Simulation summary

Q: What does r2SCAN meta-GGA give for an ultrathin sheet of BiSb3SeTe5?
A: The lattice parameter a is 4.282 Å, the unit-cell parameter b is 7.424 Å, the average distance from each atom to its closest neighbor is 2.936 Å, the thickness between the outermost atoms is 7.529 Å, the shortest Te nearest-neighbour distance is 2.930 Å and the longest Te–X distance (X = first-shell neighbor) is 3.358 Å.

Q: What does r2SCAN meta-GGA give for ε-Bi2O3 (uniaxial strain ∥ [100]: -1%)?
A: The lattice parameter a is 5.033 Å, the unit-cell parameter b is 12.71 Å, the unit-cell parameter c is 5.616 Å, the ρ is 8.617 g cm⁻³, the average distance from each atom to its closest neighbor is 2.118 Å and the shortest Bi nearest-neighbour distance is 2.100 Å.
When Bi2O3 (Pccn) is measured, a = 4.955, b = 12.73, c = 5.585 Å (293 K, diffraction, on the paper's own axes). When unstrained Bi2O3 (α (bismite), P21/c) is measured, the density is 9.371 g/cm³ (298 K, X-ray density).